ordered CdS0.5Se0.5 (space group R-3m)
functional: PET-OMat-S (machine-learned potential)
volume: 22.3 Å³ per atom

CaB6 (space group Pm-3m), uniaxial strain ∥ [001]: -0.75%
functional: r²SCAN
volume: 10.1 Å³ per atom
experiment: unstrained CaB6 (Pm-3m): volume = 10.21 Å³/atom (diffraction)

Ni4AgCuSn2 (space group R-3m)
functional: r²SCAN
volume: 13.7 Å³ per atom

ReSnS2Te2 (space group Imm2), +1% (100) biaxial strain
functional: PBEsol
volume: 27.7 Å³ per atom

FeCd15Al4 (space group R3)
functional: PBE
volume: 21.2 Å³ per atom

B2 RuAl, -1% (001) biaxial strain
functional: PBEsol
volume: 13.1 Å³ per atom
experiment: unstrained RuAl (Pm-3m): volume = 13.39 Å³/atom (diffraction)

WMo2 (space group P-3m1), -0.5% (0001) biaxial strain
functional: SCAN
volume: 15.5 Å³ per atom

ordered K0.5Li0.5HO (space group Amm2), under 6 GPa
functional: PBE
volume: 10.7 Å³ per atom

CuZr (space group Pm-3m)
functional: SevenNet-0 (machine-learned potential)
volume: 17.5 Å³ per atom

WMoN2 (space group P3m1), at 6 GPa
functional: PBEsol
volume: 9.8 Å³ per atom

TaNbV2O10 (space group Pm)
functional: PBE
volume: 13.4 Å³ per atom

FeCoPtNi (space group Pmmm), -0.75% uniaxial strain along [010]
functional: MACE-MPA-0 (machine-learned potential)
volume: 12.6 Å³ per atom

PtNiGe2 (space group Pmn21), uniaxial strain ∥ [001]: +2%
functional: PBE
volume: 15.5 Å³ per atom

TiSi3O8 (space group C2), under 9 GPa
functional: SevenNet-l3i5 (machine-learned potential)
volume: 11.7 Å³ per atom

Sc2YAl3O9 (space group Cmmm), under 4 GPa
functional: SevenNet-0 (machine-learned potential)
volume: 9.9 Å³ per atom

TaMo2N3 (space group P63/mmc)
functional: PBEsol
volume: 10.1 Å³ per atom

ordered Rb0.5K0.5MgF3 (space group P4/mmm), -2.4% (001) biaxial strain
functional: PBE
volume: 13.5 Å³ per atom

CdSiSbCl (space group P3m1)
functional: rev-vdW-DF2
volume: 28.6 Å³ per atom

ordered BaZr0.5Ti0.5O3 (space group P4mm), -3.6% (001) biaxial strain
functional: MACE-MPA-0+D3(BJ) (machine-learned potential)
volume: 13.9 Å³ per atom

Cs2SnClI5 (space group I4mm)
functional: PET-OMat-S (machine-learned potential)
volume: 47.3 Å³ per atom

Cs2AuBiBr6 (space group P4/mmm)
functional: SevenNet-l3i5 (machine-learned potential)
volume: 38.5 Å³ per atom

rutile TaO2 (space group P42/mnm), at 6 GPa
functional: CHGNet 0.3.0 (machine-learned potential)
volume: 11.7 Å³ per atom
experiment: TaO2 (I41/a) at ambient pressure: volume = 11.31 Å³/atom (diffraction)

Ag3Bi2SbS6 (space group P-3m1)
functional: PBE
volume: 22.2 Å³ per atom

Hg2GeSe4 (space group I-4), +1% (100) biaxial strain
functional: r²SCAN
volume: 27.5 Å³ per atom
experiment: unstrained Hg2GeSe4 (I-4): volume = 25.87 Å³/atom (150 K, diffraction)

ordered PtNiGe0.5Si1.5 (space group P4mm)
functional: PBE
volume: 13.8 Å³ per atom

Sn3Si (space group P-4m2), +1.6% uniaxial strain along [110]
functional: r²SCAN
volume: 31.3 Å³ per atom

Co3NiSi8 (space group Cmmm), -4.5% biaxial strain in the (001) plane
functional: MACE-MPA-0 (machine-learned potential)
volume: 12.4 Å³ per atom

ordered CuCd0.5Zn0.5O2 (space group P4/mmm)
functional: SevenNet-l3i5 (machine-learned potential)
volume: 10.8 Å³ per atom

beta-Si3N4
functional: PBEsol
volume: 10.6 Å³ per atom
experiment: volume = 10.39 Å³/atom (200 K, diffraction)

TiNbMo2 (space group Imm2), +1.6% (001) biaxial strain
functional: PET-OMat-S (machine-learned potential)
volume: 16.7 Å³ per atom

ordered GaP0.25As0.75 (space group Amm2)
functional: r²SCAN+rVV10
volume: 21.9 Å³ per atom

Mg14AlSb (space group P-6m2)
functional: SevenNet-l3i5 (machine-learned potential)
volume: 22.5 Å³ per atom